Computed values

Q: What does r²SCAN+D3(BJ) give for SiP in P-3m1?
A: The computed band-gap energy is 0.62 eV.
In experiments on SiP (Cmc21), the band gap is 1.71 eV.